DFT results

crystal	symmetry	case	method	remark	result	measured
Ge$_2$Sc$_2$O$_5$	P-3m1, No. 164	in the unit cell of Ge$_2$Ga$_2$O$_5$	r²SCAN+rVV10	-	calculated minimum direct band gap 0.611 eV	-
spinel cobalt rhodium oxide	-	under biaxial strain of +2% in the (001) plane, other dimensions fixed	GGA-PBEsol	-	calculated minimum direct band gap 0.308 eV	-
Li2VO3	Cc	no spin	GGA-PBE	-	cell parameter a 5.147 Å; unit-cell parameter b 8.540 Å; c lattice constant 4.986 Å; ρ$_{calc}$ 3.692 g/cc; nearest-neighbor distance averaged over all atoms 1.947 Å	-
EuSnN$_2$	P3m1, No. 156	ε$_{biax}$ = -0.8% in the (0001) plane	GGA-PBE	doubtful	electron spin polarization in an energy window around E$_F$ 89.48 %	-
Ba$_2$LaNbSe$_6$	C2/m, No. 12	-	PBE0@PBE	-	calculated minimum direct band gap 2.081 eV	-
γ-indium(II) selenide	R3m, No. 160	at a pressure of 4.5 GPa	HSE06@PBE	-	calculated bandgap 1.19 eV	InSe (rhombohedral, R3m) at ambient pressure: band gap 1.32 eV (indirect)
rock-salt indium mononitride	-	-	GGA-PBEsol	-	polycrystalline P-wave velocity 6.137 km s⁻¹; polycrystalline shear wave velocity 3.515 km s⁻¹; Debye characteristic temperature from elastic data 500.9 K	InN (wurtzite, P63mc): Debye temperature 660 K (calorimetric, calorimetry)
InBP$_2$	R3m, No. 160	ε$_{biax}$ = +2.4% in the (0001) plane	PET-OMAD-S (machine-learned potential)	-	elastic strain energy 9.010 meV per atom; mean in-plane stress (negative in compression) 3.277 GPa	-
TaNb5AsP5	Cm	-	GGA-PBEsol	-	cell parameter a 11.83 Å; unit-cell parameter b 3.328 Å; c lattice constant 10.04 Å; ρ$_{calc}$ 7.668 g/cc; nearest-neighbor distance averaged over all atoms 2.524 Å; β (conventional cell) 106.4 deg	-
ordered PbZr$_{0.5}$Ti$_{0.5}$O$_3$	P4/mmm, No. 123	input structure in space group P4/mmm	SevenNet-l3i5 (machine-learned potential)	-	volume per atom 13.8 Å³ per atom	-
BaZnAsF	P4/nmm, No. 129	-	GGA-PBE	-	ρ$_{calc}$ 5.621 g/cc; nearest-neighbor distance averaged over all atoms 2.632 Å; cell parameter a 4.271 Å; c lattice constant 9.606 Å; ⟨d⟩ from the As site to its 4 NNs 2.614 Å	a = 4.235, c = 9.543 Å (powder XRD)
RuCo$_2$NiSi$_8$	R3m, No. 160	at a pressure of 2.5 GPa	r²SCAN	-	volume per atom 13.0 Å³ per atom	-